When CaF2 in Pnma is calculated with HSEsol, the theoretical VBM–CBM gap is 9.92 eV. As measured, CaF2 (Fm-3m) has a band gap of 12.1 eV.

When InVC2 in P3m1 (+2% [0001] uniaxial strain, lateral dimensions fixed) is calculated with DFT-PBE (remark: doubtful), the D(E) averaged from about 0.2 eV below to about 0.2 eV above E_F is 0.358 states/eV per atom.

We ran DFT (r2SCAN) on Hf2Ti5IrSi8 in Pm ((010) plane strained biaxially by +2.4%) and found that its D(E) averaged from about 0.4 eV below to about 0.4 eV above E_F is 0.466 states/eV per atom, its strain energy per atom is 13.85 meV/atom and its average in-plane normal stress (+ tensile, − compressive) is 5.885 GPa.

We ran DFT-PBE on TiIr2NiSi4 in Pm and found that its formation energy per atom is -0.41 eV atom⁻¹.

When Sc2InN3 in P-3m1 is calculated with r2SCAN+D3(BJ), the electron effective mass is 0.54 m0.

When rocksalt VC in Fm-3m is calculated with PET-MAD-S 1.6 (machine-learned potential) (remark: without LO-TO splitting), the highest optical phonon frequency at Γ is 509 cm-1.

When Y2Mn2O7 in Fd-3m (-2.25% [001] uniaxial strain) is calculated with DFT-PBEsol, the volumetric mass density is 5.600 g/cm^3, the average nearest-neighbor distance ⟨d_NN⟩ is 1.961 Å, the minimum distance from O to its nearest neighbors is 1.895 Å, the d_max from O to its first coordination shell is 2.127 Å and the mean transverse normal strain is 0.663 %.

We ran DFT-PBEsol on LaTiNSe2 in I2_12_12_1 and found that its formation energy per atom is -1.46 eV atom⁻¹.

When ordered RuGe0.5Si0.5 in P2_1/m is calculated with DFT-PBEsol, the mean distance d_avg of the 10 nearest atoms from the Ru site is 2.668 Å.

When MgCo3O4 in P2/m (-1.2% [010] uniaxial strain) is calculated with rigid-ion Morse (force field) (remark: doubtful), the V/N is 9.5 Å³ per atom.

When MoWN2 in P-6m2 (P-6m2 order with 8% unlike pairs) is calculated with SevenNet-l3i5 (machine-learned potential), the formation energy per atom is -0.23 eV atom⁻¹.

When ordered Sn0.25Ge0.375Si0.375 in Cm (-0.8% [001] uniaxial strain) is calculated with PBE0, the theoretical VBM–CBM gap is 0.00 eV.

We ran PBE+U on Gd2Ni3Ga2 in Pmma and found that its largest single-site spin moment (m_max) is 6.940 μB.

We ran SevenNet-0 (machine-learned potential) on NaCo5O3F5 in Cm (-1.5% uniaxial strain along [010]) (remark: not the ground state) and found that its V/N is 12.1 Å³ per atom.

When a two-dimensional crystal of FeGaO2Br2 (same cell size and shape as FeGaO2Cl2) is calculated with DFT-PBEsol (remark: doubtful), the EA is 5.75 eV.

When ScIn3 in Pm-3m (same cell size and shape as LaIn3) is calculated with DFT-PBEsol, the incompressibility is 27 GPa.

When ordered AlP0.5Sb0.5 in R3m (under 0.5 GPa pressure) is calculated with RPBE (remark: without LO-TO splitting), the highest optical phonon frequency at Γ is 402 cm-1.

When LaZn2 in Imma is calculated with SCAN, the D(E) averaged from about 0.4 eV below to about 0.4 eV above E_F is 0.657 states/eV per atom.

When Y6ScInN8 in C2/m is calculated with DFT (r2SCAN) (remark: doubtful: it includes the strain energy of another functional's geometry), the formation energy per atom is -1.75 eV atom⁻¹.

When AuNiO2 in P-4m2 (+3.6% [110] uniaxial strain, lateral dimensions fixed) is calculated with WC, the theoretical VBM–CBM gap is 0.00 eV.

When SnGe6Si in R3m (+1% biaxial strain in the (11-20) plane) is calculated with DFT-PBEsol, the cell length a is 4.098 Å, the unit-cell parameter c is 40.27 Å, the volumetric mass density is 4.992 g/cm^3, the average nearest-neighbor distance ⟨d_NN⟩ is 2.470 Å, the minimum distance from Sn to its nearest neighbors is 2.545 Å and the d_max from Sn to its first coordination shell is 2.664 Å.

We ran DFT-PBEsol on a two-dimensional crystal of ordered FeSe0.5Te0.5 and found that its average nearest-neighbor distance ⟨d_NN⟩ is 2.405 Å, its thickness between the outermost atoms is 3.416 Å, its cell length a is 3.509 Å and its mean distance d_avg of the 8 nearest atoms from the Fe site is 2.466 Å.

When MoAlN2 in P4/mmm (same cell size and shape as MoVN2) is calculated with DFT-PBEsol, the average nearest-neighbor distance ⟨d_NN⟩ is 2.098 Å and the mean distance d_avg of the 6 nearest atoms from the Al site is 2.099 Å.

We ran DFT (r2SCAN) on Y2InGaO6 in R3 (at 12 GPa) and found that its theoretical E_g^dir is 3.866 eV.

We ran DFT-PBE on PbGe7 in Pmm2 ([100]–[010] shear strain: +4.5%) and found that its D(E) averaged from about 0.2 eV below to about 0.2 eV above E_F is 0.070 states/eV per atom.

When wurtzite AlN in P6_3mc is calculated with LAK, the V/N is 10.5 Å³ per atom. When AlN (P63mc) is measured, the volume is 10.43 Å³/atom (diffraction).

We ran DFT-PBEsol on Li4TaCo3O8 in R-3m (-1.5% [0001] uniaxial strain) and found that its cell length a is 5.841 Å, its unit-cell parameter c is 14.45 Å, its volumetric mass density is 5.991 g/cm^3, its average nearest-neighbor distance ⟨d_NN⟩ is 2.021 Å, its minimum distance from Li to its nearest neighbors is 2.060 Å and its d_max from Li to its first coordination shell is 2.152 Å.

When hcp Pt in P6_3/mmc is calculated with PET-OMat-S (machine-learned potential), the V/N is 15.7 Å³ per atom. Experimentally, Pt (Fm-3m) has a volume of 15.09 Å³/atom (diffraction).

When ZrTiN2 in P4/mmm (-2.4% biaxial strain in the (001) plane) is calculated with WC, the D(E) averaged from about 0.2 eV below to about 0.2 eV above E_F is 0.392 states/eV per atom, the average Fermi velocity is 7.628 10⁵ m/s, the strain energy per atom is 27.78 meV/atom and the average in-plane normal stress (+ tensile, − compressive) is -18.63 GPa.

We ran PW91 on ordered In0.5Ga0.5P in P3m1 and found that its V/N is 24.0 Å³ per atom.

We ran PET-OMat-S (machine-learned potential) on In2Al5As5Sb2 in R3m ((0001) plane strained biaxially by -2%) and found that its strain energy per atom is 8.162 meV/atom and its average in-plane normal stress (+ tensile, − compressive) is -2.496 GPa.

We ran DFT (r2SCAN) on vacancy-ordered double perovskite Cs2SnCl6 in Fm-3m and found that its V/N is 31.8 Å³ per atom. Experiment gives it a volume of 30.77 Å³/atom (diffraction).